First-principles data

hexagonal tantalum diboride, biaxial ε_∥ = -2%, (11-20) plane by GGA-PBEsol (remark: without LO-TO splitting) → highest Γ-point phonon frequency 876 1/cm
WC-type zirconium monosulfide (P-6m2) by GFN1-xTB (tight binding) (remark: without LO-TO splitting) → highest Γ-point phonon frequency 213 1/cm
CsCl-type HfRu by GGA-PBEsol (remark: without LO-TO splitting) → highest Γ-point phonon frequency 171 1/cm
AuAg2Sn (P-6m2) by GGA-PBEsol (remark: without LO-TO splitting) → highest Γ-point phonon frequency 160 1/cm
TiWC (P3m1) by r²SCAN (remark: without LO-TO splitting) → highest Γ-point phonon frequency 677 1/cm
AgSn3 (P-3m1) by r²SCAN (remark: without LO-TO splitting) → highest Γ-point phonon frequency 113 1/cm
C15 ScAl2 (Fd-3m) by GGA-PBEsol (remark: without LO-TO splitting) → highest Γ-point phonon frequency 474 1/cm
gallium (Cmce) by GGA-PBE (remark: without LO-TO splitting) → highest Γ-point phonon frequency 222 1/cm [measured: highest zone-centre phonon 246 cm⁻¹ (Raman scattering)]
w-aluminum nitride, biaxial ε_∥ = -1%, (0001) plane by GGA-PBEsol (remark: without LO-TO splitting) → highest Γ-point phonon frequency 722 1/cm [measured: AlN (F-43m): highest zone-centre phonon 646 cm⁻¹ (film, infrared spectroscopic ellipsometry)]
BaAlGa (P-6m2) by r²SCAN (remark: without LO-TO splitting) → highest Γ-point phonon frequency 260 1/cm
LuTl3 (Pm-3m) by GGA-PBEsol (remark: without LO-TO splitting) → highest Γ-point phonon frequency 105 1/cm
sodium nitrite (Imm2), biaxial ε_∥ = +1%, (010) plane by GGA-PBEsol (remark: without LO-TO splitting) → highest Γ-point phonon frequency 1341 1/cm [measured: unstrained NaNO2 (ferroelectric, Imm2): highest zone-centre phonon 1320 cm⁻¹ (298 K, nu1 internal mode, A1; only TO frequencies listed)]
CsCl-type AuZn by GGA-PBEsol (remark: without LO-TO splitting) → highest Γ-point phonon frequency 143 1/cm
ordered AlSb0.5P0.5 (P3m1) by PET-OMAD-S (machine-learned potential) (remark: without LO-TO splitting) → highest Γ-point phonon frequency 399 1/cm
D022 TiAl3 (I4/mmm), +0.75% biaxial strain in the (001) plane by GGA-PBEsol (remark: without LO-TO splitting) → highest Γ-point phonon frequency 340 1/cm
MoSi2-type Ti2Pd (I4/mmm), +1.5% biaxial strain in the (001) plane, other dimensions held by MEAM (force field) (remark: doubtful: it relaxed to a cell whose proportions differ from the given one's by over 8%; without LO-TO splitting) → highest Γ-point phonon frequency 254 1/cm
Cs2PdC2 (P-3m1) by GGA-PBEsol (remark: without LO-TO splitting) → highest Γ-point phonon frequency 1824 1/cm [measured: highest zone-centre phonon 1841 cm⁻¹ (powder, Raman)]
Ca2AsI (R-3m) by GGA-PBEsol (remark: without LO-TO splitting) → highest Γ-point phonon frequency 230 1/cm
Ga2PN (P3m1) by GGA-PBEsol (remark: without LO-TO splitting) → highest Γ-point phonon frequency 562 1/cm
Ti (P6/mmm), at 12 GPa by LDA (remark: without LO-TO splitting) → highest Γ-point phonon frequency 242 1/cm
rock-salt ScS (Fm-3m), at 7.5 GPa by PET-OMAD-S (machine-learned potential) (remark: without LO-TO splitting) → highest Γ-point phonon frequency 372 1/cm
zinc-blende BeS (F-43m), -1.5% uniaxial strain along [111] by PET-OMAD-S (machine-learned potential) (remark: without LO-TO splitting) → highest Γ-point phonon frequency 590 1/cm
cadmium chloride (R-3m), +0.8% uniaxial deformation along [11-20] by PBE+D3(BJ) (remark: without LO-TO splitting) → highest Γ-point phonon frequency 223 1/cm
NaGe2 (P-3m1), cell parameters taken from SrGe2 by PET-OMAD-S (machine-learned potential) (remark: without LO-TO splitting) → highest Γ-point phonon frequency 229 1/cm
HfTa2CN2 (P3m1) by PET-MAD-S 1.6 (machine-learned potential) (remark: without LO-TO splitting) → highest Γ-point phonon frequency 611 1/cm
TaHfC2 (P-3m1) by r²SCAN (remark: without LO-TO splitting) → highest Γ-point phonon frequency 655 1/cm
CsCl-type IrGa, cell parameters taken from IrAl by GGA-PBEsol (remark: without LO-TO splitting) → highest Γ-point phonon frequency 195 1/cm
TiTa2NbGe4 (I-4m2) by GGA-PBEsol (remark: without LO-TO splitting) → highest Γ-point phonon frequency 278 1/cm
Ta2Mo2CN (I-4m2) by GGA-PBEsol (remark: without LO-TO splitting) → highest Γ-point phonon frequency 684 1/cm
ZnO (F-43m), +1.2% biaxial strain in the (001) plane by GGA-PBE (remark: without LO-TO splitting) → highest Γ-point phonon frequency 365 1/cm [measured: unstrained ZnO (P63mc): highest zone-centre phonon 551.7 cm⁻¹ (single crystal, 10 K, inelastic neutron scattering)]
AuGa2 (Fm-3m), at 10 GPa by PBE+D3 (remark: without LO-TO splitting) → highest Γ-point phonon frequency 185 1/cm
LiNi2Sn (Fm-3m) by GGA-PBEsol (remark: without LO-TO splitting) → highest Γ-point phonon frequency 411 1/cm